PBEsol run on Y₃BiO₄Cl₄, 2D sheet (remark: doubtful) finished: electron affinity (EA) = 2.77 eV
HSE06@PBE run on monoclinic YIn₂GaN₄ in Cm, (010) facet, 7.1 Å thick finished: electron affinity (EA) = 3.38 eV
SCAN run on B1 MgSe, (001) facet, 13.6 Å thick finished: electron affinity (EA) = 3.13 eV
HSE06@PBE run on GaN, (101̄0) facet, 11.2 Å thick finished: electron affinity (EA) = 3.87 eV; vs observed: electron affinity = 4.06 eV ((10-10) face, scanning tunnelling spectroscopy in vacuum)
HSE06@PBE run on NaBiS2 in Fdd2, (010) surface, 11.6 Å film finished: electron affinity (EA) = 3.80 eV
HSE06@PBE run on 3R-MoS2 in R3m, sheet, 4 layers (remark: doubtful) finished: electron affinity (EA) = 4.08 eV; vs observed: MoS2 (P63/mmc): electron affinity = 4 eV
HSE06 run on rhombohedral GeSb₂Se₂Te₂ in R3m, 2D sheet, 1L nanosheet (remark: doubtful) finished: electron affinity (EA) = 5.03 eV
r2SCAN run on orthorhombic Al₅P₂As₂Sb in Imm2, (010) facet, 4.0 Å thick finished: electron affinity (EA) = 3.49 eV
PBE+D3 run on tetragonal SnGeO₄ in I4₁md, (110) facet, 9.4 Å thick finished: electron affinity (EA) = 6.69 eV
r2SCAN+D3(BJ) run on In4TeSeS2 in Cm, sheet, 2 layers (remark: doubtful) finished: electron affinity (EA) = 4.14 eV
PBE run on tetragonal LaVO₄, (100) facet, 11.3 Å thick finished: electron affinity (EA) = 4.10 eV
HSE06 run on rhombohedral Al₂S₃ in R3̄c, (101̄0) facet, 7.0 Å thick finished: electron affinity (EA) = 3.70 eV
HSE06 run on MoW₃S₈, 2D sheet finished: electron affinity (EA) = 3.76 eV
PBE run on CdTeMoO6 in P-421m, sheet, 2 layers finished: electron affinity (EA) = 4.76 eV
PBEsol run on rock-salt LiBr in Fm-3m, (001) surface, 16.5 Å film finished: electron affinity (EA) = 1.66 eV
LDA run on hexagonal WS₂ in P6₃/mmc, 2D sheet, 1L nanosheet finished: electron affinity (EA) = 4.04 eV; vs observed: WS2 (R3m): electron affinity = 3.62 eV (film, 1 layer, inverse photoemission with UPS)